First-principles data

formula; space group; case; observed; method; remark; result
hcp Cu; P63/mmc; -; -; GFN1-xTB (tight binding); -; ΔE relative to I4/mmm -15.56 meV/atom
CrOCl; -; 2D form, both in-plane lattice constants changed by +1.6%; -; revPBE; -; magnetization M 1.0 μ_B/atom
ZrSe2; -; 2D form; -; GGA-PBEsol; -; lowest Γ-point phonon frequency excluding acoustic modes (imaginary reported as negative) 107.5 1/cm
Sr2AlNbO6; No. 123; -; -; GGA-PBE; -; E_f -3.0 eV/atom
CrTiMoN3; P3m1; on the lattice of CrTiZrN3; -; RPBE; -; magnetization M 0.5 μ_B/atom
B1 PbS; -; -; shear modulus = 32.6 GPa (galena, isotropic mean value for mineral), Young's modulus = 84 GPa (cubic, polycrystal, 293 K), C11 = 127 GPa (galena, single crystal, 298 K), C12 = 29.8 GPa (galena, single crystal, 298 K), C44 = 25 GPa (single crystal), Poisson's ratio = 0.28 (galena, isotropic mean value for mineral); revPBE; -; "Voigt–Reuss–Hill shear modulus 28.90 GPa; VRH-averaged elastic modulus E 72.47 GPa; single-crystal elastic constant C11 114.1 GPa; single-crystal elastic constant C12 16.53 GPa; single-crystal elastic constant C44 20.07 GPa; isotropic Poisson ratio (VRH) 0.254"
WMoN2; P3m1; +1.2% uniaxial strain along [11-20]; -; PET-OMAD-S (machine-learned potential); -; "ΔE vs. the undeformed cell 1.783 meV/atom; tension-positive uniaxial stress 4.816 GPa"
LiNbO3-type ZnGeO3; -; -; -; GGA-PBEsol; -; calculated E_g (direct) 1.240 eV
NiMn; No. 123; -; -; LAK; doubtful: the run may have ended in a false, metastable or unconverged electronic or spin state; "DOS near E_F (about ±0.4 eV) 0.592 states/eV per atom; maximum local spin moment 3.559 Bohr magnetons"
Al2PAs; No. 156; same cell size and shape as Ga2PAs; -; GFN1-xTB (tight binding); -; "single-crystal elastic constant C44 25.05 GPa; isotropic Poisson ratio (VRH) 0.243; polycrystalline longitudinal sound velocity 5.391 km s⁻¹; speed of sound (shear waves, polycrystal) 3.143 km s⁻¹; θ_D from elastic constants 363.8 K"
PtNi3SiGe3; Pm; -1.6% biaxial strain in the (001) plane; -; GGA-PBEsol; -; "unit cell dimension a 5.275 Å; b 3.420 Å; lattice parameter c 5.945 Å; ρ 9.556 g/cm3; average nearest-neighbor distance 2.343 Å; d_min(Ni–first shell) 2.295 Å"
GaP; No. 186; same cell size and shape as InP; unstrained GaP (F-43m): bulk modulus = 88.7 GPa; GGA-PBE; -; B_0 19 GPa